DFT results

compound & symmetry & case & method & average volume per atom [Å³ per atom] & experiment \\
\hline
MgAl$_{2}$CGe & #156 & pressurized to 3 GPa & GGA-PBE & 15.2 & - \\
HfGeO$_{4}$ & #115 & pressurized to 16 GPa & PET-OMat-S+D3(BJ) (machine-learned potential) & 9.8 & HfGeO4 (I41/a) at ambient pressure: volume 10.34 Å³/atom (diffraction) \\
LuB$_{6}$ & #221 & - & BLYP & 9.9 & - \\
Cu2HgSnSe4 & I-4 & +1% biaxial strain in the (001) plane & PBEsol+D3(BJ) & 24.4 & unstrained Cu2HgSnSe4 (I-42m): volume 24.25 Å³/atom (diffraction) \\
InGaS$_{3}$ & #155 & biaxially strained by +1.6% in the (0001) plane & GGA-PBEsol & 20.3 & - \\
AlBNSb & #156 & - & LDA & 15.1 & - \\
SbO$_{2}$ & #141 & - & SevenNet-0 (machine-learned potential) & 15.8 & SbO2 (Pna21): volume 12.81 Å³/atom (diffraction) \\
GaSbSeTe$_{2}$ & #44 & +1% axial strain in the [001] direction & PET-OMat-S (machine-learned potential) & 28.2 & - \\